Calculated properties

| crystal | symmetry | system | theory | remark | result | expt. |
|---|---|---|---|---|---|---|
| Pt2Mo-type Ni2V | - | - | r²SCAN+rVV10 | - | density of states within about 0.2 eV of the Fermi level 0.804 states/eV per atom; mean Fermi velocity 3.679 10⁵ m/s; Drude plasma energy (mean over directions) 5.479 eV; resistivity times mean free path, ρλ (mean over directions) 6.816 10⁻¹⁶ Ω m² | - |
| Ga2LaSb | P4/mmm, tetragonal | - | r²SCAN | - | density of states within about 0.2 eV of the Fermi level 0.395 states/eV per atom | - |
| Ag3Cd | Pm-3m | on the lattice of Ag3In | MS2 | - | density of states within about 0.2 eV of the Fermi level 0.267 states/eV per atom; mean Fermi velocity 12.79 10⁵ m/s | - |
| In2Pd | I4/mcm, tetragonal | - | WC | doubtful | density of states within about 0.2 eV of the Fermi level 0.367 states/eV per atom | - |
| LaZn2P2 | I4/mmm | - | optB88-vdW | - | density of states within about 0.2 eV of the Fermi level 0.292 states/eV per atom | - |
| FeC2N2S2 | C2/m | +0.75% uniaxial strain along [100] | BEEF-vdW | not the ground state | density of states within about 0.2 eV of the Fermi level 0.411 states/eV per atom; spin polarisation near the Fermi level -99.99 %; largest spin moment on one atom 3.453 μB; energy relative to the unstrained cell -0.046 meV/atom; uniaxial stress, positive in tension 0.773 GPa | unstrained FeC2N2S2 (C2/m): ordered moment = 4.95 μB (for Fe, 10 K, neutron powder diffraction) |
| MgCu2Zn | Cmmm | on the lattice of MgPd2Zn | TM | - | density of states within about 0.2 eV of the Fermi level 0.299 states/eV per atom; mean Fermi velocity 10.60 10⁵ m/s | - |
| ordered GaTe0.5Se0.5 | R-3m, rhombohedral | - | BEEF-vdW | - | density of states within about 0.2 eV of the Fermi level 0.478 states/eV per atom; mean Fermi velocity 8.123 10⁵ m/s | - |
| NbTaN | P-3m1, trigonal | - | PBEsol | - | density of states within about 0.2 eV of the Fermi level 0.386 states/eV per atom; shear modulus (Hill average) 127.6 GPa; Young's modulus (Hill average) 330.6 GPa; elastic constant C11 457.5 GPa; elastic constant C12 132.5 GPa; elastic constant C13 199.6 GPa | - |
| Ag2ZrP2 | P-3m1 | - | r²SCAN | - | density of states within about 0.2 eV of the Fermi level 0.084 states/eV per atom | - |
| MnFe2Si | Fm-3m | +1.2% shear strain between [110] and [001] | LDA | - | density of states within about 0.2 eV of the Fermi level 0.983 states/eV per atom; mean Fermi velocity 1.375 10⁵ m/s; spin polarisation near the Fermi level 97.72 %; largest spin moment on one atom 2.776 μB | - |
| Rh3Zn | P4/mmm | on the lattice of Cu3Zn | PBEsol | - | density of states within about 0.2 eV of the Fermi level 0.977 states/eV per atom; mean Fermi velocity 3.615 10⁵ m/s; Drude plasma energy (mean over directions) 6.573 eV; Drude plasma energy (in the basal plane) 7.129 eV; Drude plasma energy (along c) 5.289 eV; resistivity times mean free path, ρλ (mean over directions) 6.104 10⁻¹⁶ Ω m² | - |